Formula, Symmetry, Case, lab value, Method, Remark, Result
B2 TiRu, Pm-3m, -, -, PBEsol, without LO-TO splitting, top zone-centre optical mode 231 cm^-1
SrBaRu2O6, P4/mmm, -1.5% biaxial strain in the (001) plane, -, PBEsol, doubtful, E_strain 7.114 meV per atom
Ni2InAlO5, P6_3/mmc, -, -, PBE+U, -, largest local spin magnetic moment μ_spin 1.700 μB
lithium metaaluminate, Cmmm, -, LiAlO2 (P41212): volume 10.52 Å³/atom (diffraction), SevenNet-l3i5 (machine-learned potential), -, cell volume per atom 10.8 Å^3/atom
beta-tin(IV) nitride, -, -, -, PET-OMAD-S (machine-learned potential), -, elastic constant C11 152.4 GPa; elastic constant C12 108.2 GPa; elastic constant C13 68.73 GPa; elastic constant C33 238.1 GPa; elastic constant C44 -7.91 GPa
PtZrSSe3, -, "isolated sheet, +0.75% biaxial strain in its plane", -, PBEsol, -, E_strain 1.049 meV per atom; average in-plane stress (tensile positive) 0.641 N/m
Ti2Zr3Al, R32, -, -, PET-OMat-S (machine-learned potential), -, formation energy from the elements -0.07 eV per atom
Sn7C, Amm2, -, -, r2SCAN, -, theoretical energy band gap 0.00 eV
BaMnS3, P6_3/mmc, no spin, -, PBEsol, doubtful: it includes the strain energy of another functional's geometry, total energy relative to the ferromagnetically initialized calculation 595.7 meV per Mn atom
Nb2TiVO8, Cm, -1.6% biaxial strain in the (001) plane, -, HSE06, -, largest local spin magnetic moment μ_spin 1.395 μB
OsTcO6, P4/mmm, at 8 GPa, -, RPBE, -, DOS near E_F (about ±0.2 eV) 0.296 states/eV per atom
orthorhombic nickel monosilicide, Pnma, -1% uniaxial strain along [010], -, PBEsol, -, longest Ni bond length in the first coordination shell 2.673 Å; average transverse strain 0.425 %